PET-OMat-S (machine-learned potential) gives orthorhombic Al₃Ta₂Zn₃ (space group Pmmm, orthorhombic) (remark: without LO-TO splitting) a highest phonon wavenumber at q = 0 (without LO–TO splitting) of 334 cm-1.
SG4 predicts that cubic Pd₃Si (space group Pm3̄m, cubic) (remark: without LO-TO splitting) has a highest phonon wavenumber at q = 0 (without LO–TO splitting) of 251 cm-1.
BEEF-vdW gives rhombohedral AsBGaP (space group R3m, rhombohedral) (+1.2% biaxial strain in the (0001) plane) (remark: without LO-TO splitting) a highest phonon wavenumber at q = 0 (without LO–TO splitting) of 694 cm-1.
PET-OMat-S (machine-learned potential) predicts that Cr3GaC2 (space group P63/mmc) (remark: without LO-TO splitting) has a highest phonon wavenumber at q = 0 (without LO–TO splitting) of 674 cm-1.
DFT-r2SCAN gives trigonal Al₃Pt₂ (space group P3̄m1, trigonal) (remark: without LO-TO splitting) a highest phonon wavenumber at q = 0 (without LO–TO splitting) of 361 cm-1.
DFT-PBEsol predicts that hexagonal CsPbSb (space group P6₃mc, hexagonal) (remark: without LO-TO splitting) has a highest phonon wavenumber at q = 0 (without LO–TO splitting) of 140 cm-1.
DFT-PBEsol predicts that tetragonal Ru₄Ta₃Ti (space group I4/mmm, tetragonal) (remark: without LO-TO splitting) has a highest phonon wavenumber at q = 0 (without LO–TO splitting) of 262 cm-1.
rVV10 gives triclinic CH₃N₃O₂S (space group P1̄, triclinic) (at 0.5 GPa) (remark: without LO-TO splitting) a highest phonon wavenumber at q = 0 (without LO–TO splitting) of 3096 cm-1.
PET-OMat-S (machine-learned potential) gives trigonal Co₄FePd (space group P3m1, trigonal) (remark: without LO-TO splitting) a highest phonon wavenumber at q = 0 (without LO–TO splitting) of 273 cm-1.
rVV10 gives COS (space group R3m) (at 2 GPa) (remark: without LO-TO splitting) a highest phonon wavenumber at q = 0 (without LO–TO splitting) of 1959 cm-1. Measurements on COS (R3m) find a highest zone-centre phonon of 2004 cm⁻¹ (film, 65 K, infrared transmission at normal incidence).
DFT-PBEsol predicts that orthorhombic Cu₂LuMg (space group Amm2, orthorhombic) (remark: without LO-TO splitting) has a highest phonon wavenumber at q = 0 (without LO–TO splitting) of 231 cm-1.
PET-OMat-S (machine-learned potential) gives tetragonal InTa₈ (space group I4/mmm, tetragonal) (remark: without LO-TO splitting) a highest phonon wavenumber at q = 0 (without LO–TO splitting) of 168 cm-1.